According to DFT-HSE06, BaO3S [Pm, #6] has a calculated least direct gap of 6.13 eV and a calculated band gap with spin-orbit coupling of 6.00 eV.
At the DFT-HSE06 level, CdZn3O4 [P3m1] shows a calculated least direct gap of 1.70 eV and a calculated band gap with spin-orbit coupling of 1.69 eV. Experiment gives CdZn3O4 (alloy, P63mc) a band gap of 2.46 eV (film, near-band-edge luminescence).